Compound, Symmetry, System, Method, Remark, Result, experiment
LiH2OBr, "Cmcm, #63", -, PBEsol, -, lattice constant a 8.020 Å; lattice constant b 7.840 Å; lattice constant c 7.778 Å, "a = 8.062, b = 7.994, c = 7.946 Å (powder, diffraction, on the paper's own axes)"
cubic ScN(110), -, 6.3-Å-thick slab, MACE-MPA-0 (machine-learned potential), -, surface energy 2.3 J/m², -
MgZn2O3, "P3m1, #156", "Ga replacing Zn (site 2 of 4), 1 of 12 replaced", PBEsol, -, substitution energy -0.1 eV, -
GeSb2Te4, "R3m, #160", "neutral missing Sb atom (site 2 of 2), supercell size: 28 atoms", LDA, -, calculated widest gap near the Fermi level 0.274 eV; calculated gap between filled and empty levels 0.000 eV, -
BaCO3(001), "Pnma, #62", 8.9-Å-thick slab, PET-OMat-S+D3(BJ) (machine-learned potential), -, surface energy 0.6 J/m², -
Mg2AsCl, "R3m, #160", -, PET-MAD-S 1.6 (machine-learned potential), -, volume 26 Å³ per atom, -
GaAlN2, P3m1, "(11-20) surface, 9.4 Å film", HSE06, -, ionization energy 6.6 eV, -
ordered Ge1.5Si5.5C, "Cm, #8", -, optB88-vdW, -, density of states within about 0.4 eV of the Fermi level 0.111 states/eV per atom, -
NbInN2, "P4/mmm, #123", -, PBEsol, -, density of states within about 0.4 eV of the Fermi level 0.448 states/eV per atom, -
ordered Sc0.5In0.5N(11-20), "R-3m, #166", 8.2-Å-thick slab, PBE, -, work function 4.0 eV, -
zinc-blende AlAs, F-43m, "(110) surface, 8.1 Å film", PBE, -, calculated band gap 1.2 eV, bulk AlAs (F-43m): band gap = 2.17 eV (298 K)
In4Ga3PAs6, "R3m, #160", "Pb replacing In (site 1 of 4), 25% Pb doping", PBE, -, lattice constant a 4.241 Å; lattice constant c 74.27 Å; mean distance from the doped site to its 4 nearest neighbours 2.816 Å; change in volume per atom 3.328 %, -
AgPS3, C2/m, "(110) surface, 11.3 Å film", HSE06@PBE, -, calculated band gap 2.7 eV, -
PdNiSi2, "P21/m, #11", -, r²SCAN, -, density of states within about 0.2 eV of the Fermi level 0.301 states/eV per atom, -
Al2InGa3Sb6(010), "Cm, #8", 6.6-Å-thick slab, LAK, -, ionization energy 4.9 eV, -
CoAl3, "P4/mmm, #123", "Zn replacing Co, 1 of 8 replaced", r²SCAN, -, substitution energy 1.4 eV, -
YInGe2O7, "C2, #5", -, PBE, -, formation energy -2.1 eV per atom, -
Sc2AlN3(010), "Immm, #71", 8.9-Å-thick slab, PBE, -, surface energy 1.0 J/m², -
HfV3O8, "Pmmm, #47", -, r²SCAN, -, calculated band gap 0.0 eV, -
NbN, I41md, "S substituting for N, 1 in 18", PBEsol, doubtful: it includes the strain energy of another functional's geometry, substitution energy 2.3 eV, -
ordered In0.75Al0.25P, "P-4m2, #115", "neutral antisite P on the In sublattice (site 1 of 2), pure-element reservoirs, 32-atom supercell", PBEsol, -, formation energy 2.2 eV, -
Ga2PN, "P-4m2, #115", -, LDA, -, energy of mixing from GaP and GaN in the F-43m structure 247.4 meV/atom, -
CoNiB, "Ima2, #46", "Mn replacing Co, 25% Mn doping", r²SCAN, -, density of states within about 0.4 eV of the Fermi level 0.656 states/eV per atom; spin polarisation near the Fermi level -47.17 %; net spin moment of the cell 8.167 μB; largest spin moment on one atom 3.125 μB, -
cubic BaCl2, "Fm-3m, #225", -, r²SCAN, -, calculated widest gap near the Fermi level 6.096 eV; calculated gap between filled and empty levels 6.096 eV, -